DFT results

compound; space group; system; method; mean atomic volume [Å^3/atom]; expt.
AgGaS2; R3m; -; hybrid DFT (HSE06); 19; AgGaS2 (I-42d): volume = 21.30 Å³/atom (diffraction)
monoclinic PbS2O8; C2/m, monoclinic; -; DFT-LDA; 13; -
CoWSb2; P63/mmc; -; hybrid DFT (HSE06); 18; -
orthorhombic F; Fmmm, orthorhombic; at a pressure of 6 GPa; DFT-LDA; 9; -
K2NiF4-type Sr2SnO4; I4/mmm, tetragonal; -; DFT (PBEsol); 15; -
orthorhombic In2GaS; Cmcm, orthorhombic; (010)-plane biaxial strain: -3%; DFT (PBEsol); 21; -
W5Mo; C2/m; +2.4% biaxial strain in the (100) plane; PET-OMat-S (machine-learned potential); 17; -
orthorhombic AuGe4; Ccce, orthorhombic; -; optB88-vdW; 21; -
rhombohedral RaPtCl6; R-3m, rhombohedral; -; PET-MAD-S 1.6 (machine-learned potential); 27; -
cubic NaBaTiBiO6; F-43m, cubic; (001)-plane biaxial strain: -1%; DFT (r2SCAN); 13; -
CoFe3Ni4; P4/mmm; -; DFT (PBEsol); 11; -
AlSBr; R3m; -; HSE06+D3; 25; -
ZrRhAgSn; F-43m; -; LAK; 19; -
V5Pt; C2/m; -; PET-OMat-S (machine-learned potential); 14; -
tetragonal NbIr3Ga2; P4/mmm, tetragonal; at a pressure of 5 GPa; r2SCAN+SOC; 14; -
rhombohedral In6AlP5Sb2; R3m, rhombohedral; -; GFN1-xTB (tight binding); 27; -
orthorhombic PbTiO3; Amm2, orthorhombic; -; DFT (r2SCAN); 13; PbTiO3 (P4mm): volume = 12.62 Å³/atom (298 K, diffraction)
tetragonal Mg4Sc5Ni; P4/mmm, tetragonal; uniaxially strained by +1% along [001]; DFT (PBEsol); 21; -
rhombohedral Sc6MgZnN2; R32, rhombohedral; -; DFT (PBEsol); 17; -
tetragonal WO3; P4/ncc, tetragonal; uniaxially strained by +0.75% along [001]; DFT (PBEsol); 14; unstrained WO3 (P4/ncc): volume = 13.74 Å³/atom (diffraction)
Mn2Pd3Ni; C2/m; -; optPBE-vdW; 14; -
orthorhombic SO2; Aea2, orthorhombic; at a pressure of 1 GPa; rev-vdW-DF2; 16; SO2 (Aea2) at ambient pressure: volume = 18.45 Å³/atom (143 K, diffraction)
KHgF3; Pm-3m; -; DFT-LDA; 18; KHgF3 (Cmmm): volume = 17.15 Å³/atom (diffraction)
monoclinic CuBi3O6; P2/m, monoclinic; -; DFT (PBEsol); 14; -